DFT results

- K2PbCd2Te4 (C2/m): r2SCAN calculated minimum vertical band gap 1.693 eV
- BaHgAsF (P4/nmm), at a pressure of 1.5 GPa: r2SCAN cell volume per atom 22.7 Å^3/atom
- TlOBr (Pmmn), lattice parameters set to TlOCl values: rev-vdW-DF2 polycrystalline shear modulus in the Voigt-Reuss-Hill approximation 16.29 GPa, VRH Young's modulus 44.50 GPa, VRH Poisson's ratio 0.366
- PbHfS3 (R-3): HSE06 density 6.374 g cm⁻³, average distance from each atom to its closest neighbor 2.579 Å, lattice parameter a 6.662 Å, cell length c 19.59 Å, average Pb-site bond length (6 nearest neighbors) 2.977 Å; vs observed: PbHfS3 (orthorhombic, Pnma): density 6.84 g/cm³ (X-ray density)
- TiRuP2O8 (Amm2): HSE06 DOS within ~0.4 eV of E_F 0.093 states/eV per atom
- InPbSb (P63mc), (0001) biaxial strain, ε = -3%: r2SCAN cell volume per atom 30.7 Å^3/atom
- CeYAu4In2 (P4/mmm): MACE-MPA-0 (machine-learned potential) polycrystalline shear modulus in the Voigt-Reuss-Hill approximation 19.51 GPa, VRH Young's modulus 53.84 GPa, elastic tensor component C11 101.7 GPa, elastic tensor component C12 59.68 GPa, elastic tensor component C13 62.91 GPa, elastic tensor component C33 98.70 GPa
- Fe3Ni5 (R-3m), at 2.5 GPa: PBEsol+DMFT highest long-lived on-site d-electron moment in the paramagnetic (PM) phase 2.018 Bohr magnetons, largest instantaneous d-shell moment m_inst 2.477 Bohr magnetons
- C18H10Te2 (P21/c): r2SCAN+D3(BJ) electron effective mass 3.49 m0
- gamma-GaSe (R3m), +2.4% uniaxial strain along [1-100]: r2SCAN+D3(BJ) calculated band gap 1.18 eV; vs observed: unstrained GaSe (R3m): band gap 2.01 eV (295 K, photoluminescence peak)
- Pb2CGe (R3m), +1.5% axial strain in the [0001] direction: r2SCAN lattice parameter a 4.076 Å, cell length c 21.16 Å, density 8.162 g cm⁻³, average distance from each atom to its closest neighbor 2.433 Å, smallest first-neighbour distance of germanium 2.672 Å, longest Ge bond length in the first coordination shell 2.805 Å
- Cd3Be2Se4Te (R3m): BEEF-vdW cell volume per atom 26.3 Å^3/atom
- Cs2CuAuCl2Br4 (I4/mmm): PBEsol (remark: without LO-TO splitting) maximum zone-center phonon frequency (no LO-TO splitting) 376 cm⁻¹
- C10H10Fe (P21/c): HSE06+D3(BJ) lowest Γ-point phonon frequency excluding acoustic modes (imaginary reported as negative) 39.63 cm⁻¹
- Na6AsPS8 (Pm), +2% axial strain in the [001] direction: r2SCAN+rVV10 (remark: doubtful) electron effective mass 1.94 m0
- NaBaAgHfS4 (P-42c): MACE-MPA-0 (machine-learned potential) heat of formation -1.33 eV atom⁻¹